DFT results

In the lab, Sr2CuO3 (Immm) shows a band gap of 1.5 eV (single-chain cuprate). At the PBEsol level, Sr2CuO3 (distrontium cuprate) in Immm shows a calculated band-gap energy of 0.0 eV.
At the r2SCAN+D3(BJ) level, cadmium substituting for antimony in rhombohedral antimony telluride (site fraction 1/14) shows a lattice parameter along the a axis of 4.262 Å, a lattice parameter c of 31.11 Å, an average distance from the impurity site to the 6 nearest atoms of 3.056 Å and a relative change in mean atomic volume of -1.283 %.
At the optB86b-vdW level, a (100)-oriented surface of lead tin selenide (Pb2SnSe3) in I4/mmm (t_film = 8.6 Å) shows an electron affinity (EA) of 3.9 eV.
In the lab, Pd3P2S8 (P-3m1) shows a = 6.836, c = 7.239 Å (trigonal, single crystal). According to r2SCAN+D3(BJ), Pd3P2S8 in P-3m1 has a lattice parameter along the a axis of 6.870 Å and a lattice parameter c of 7.224 Å.
According to PBEsol, a (110)-oriented surface of L10 iron platinum in P4/mmm (t_film = 9.5 Å) has an average nearest-neighbor distance of 2.615 Å, a slab thickness d between the centres of the outermost atoms of 7.537 Å and a shortest interatomic contact of 2.602 Å.
According to r2SCAN, a (010)-oriented surface of yttrium nickel carbide (YNiC2) in Amm2 (t_film = 6.7 Å) has a DOS within ~0.2 eV of E_F of 0.503 states/eV per atom.
At the HSE06 level, Al2CS in R3m shows a calculated band-gap energy of 1.7 eV.
Experimentally, ZnS (phase not stated) has an ionisation energy of 7.5 eV. According to PBEsol, a (10-10)-oriented surface of 2H-zinc sulfide (t_film = 9.8 Å) has a valence band maximum below the vacuum level of 6.0 eV.
According to r2SCAN, a two-dimensional (2D) nanosheet of manganese bismuth telluride (MnBi2Te4) has a lattice parameter along the a axis of 4.331 Å and an out-of-plane distance between the outermost atoms of 10.88 Å.
According to PBEsol, Fe7Co5Pt2 intermetallic in Cmmm (remark: doubtful: it includes the strain energy of another functional's geometry) has a formation enthalpy of 0.0 eV atom⁻¹.
At the r2SCAN level, aluminum substituting for silicon (site 1 of 2) in Ge5Si4Sn in I-4m2 (site fraction 1/12) shows a ΔE_sub of 0.1 eV.
At the PBEsol+D3(BJ) level, a (100)-oriented surface of AgFSSr in P4/nmm (t_film = 8.1 Å) (remark: doubtful: it includes the strain energy of another functional's geometry) shows a surface energy per unit area of 1.1 J/m².
At the r2SCAN level, a (110)-oriented surface of hafnium niobium carbide (HfNbC2) in P4/mmm (t_film = 9.1 Å) shows a DOS within ~0.2 eV of E_F of 0.223 states/eV per atom.
At the MACE-MPA-0+D3(BJ) (machine-learned potential) level, Cd4SSe2Te in Cm shows a bulk modulus B of 44 GPa.
At the PBE level, arsenic substituting for silicon (site 1 of 4) in platinum palladium silicide (Pt3PdSi4) in Pm (As doping level: 25%) shows a DOS within ~0.4 eV of E_F of 0.332 states/eV per atom.
According to PBEsol, a neutral Al vacancy in MnNiAl2 in P4/mmm (32-atom cell) has an average displacement of first-nearest-neighbor atoms away from the defect site of -0.081 Å and a maximum displacement of a host atom from its unrelaxed position of 0.113 Å.
According to PBEsol, a (010)-oriented surface of Nb2O5 (niobium pentoxide) in Pmmn (t_film = 19.3 Å) has a surface energy per unit area of 0.7 J/m².
At the LDA level, a (11-20)-oriented surface of C3Hf2NZr2 in R-3m (t_film = 8.2 Å) shows a DOS within ~0.2 eV of E_F of 0.282 states/eV per atom.
At the PBE level, gallium aluminum arsenide (GaAl4As5) in Imm2 shows a mean atomic volume of 24 Å^3/atom.
According to PBE+D4, indium gallium aluminum antimonide (InGa2Al2Sb5) in R3m (remark: doubtful: it includes the strain energy of another functional's geometry) has a formation enthalpy of 0.0 eV atom⁻¹.
At the GFN1-xTB (tight binding) level, lacunar spinel GaNb4Se8 shows a DOS within ~0.4 eV of E_F of 0.952 states/eV per atom.
According to PBE, a neutral tellurium vacancy (next to 4 Cd) in cadmium manganese telluride (Cd4MnTe5) in I-4 (30-atom supercell, referenced to the pure elements) (remark: doubtful: it includes the strain energy of another functional's geometry) has a defect formation enthalpy ΔH_f of 2.1 eV.
At the LDA level, AlInGa2P4 in I-42m shows a calculated band-gap energy of 1.4 eV.
According to PBE, copper substituting for nickel (site 6 of 6) in Ti2TaNi6Pt3 intermetallic in Pmm2 (Cu doping level: 16.7%) has a DOS within ~0.4 eV of E_F of 0.786 states/eV per atom.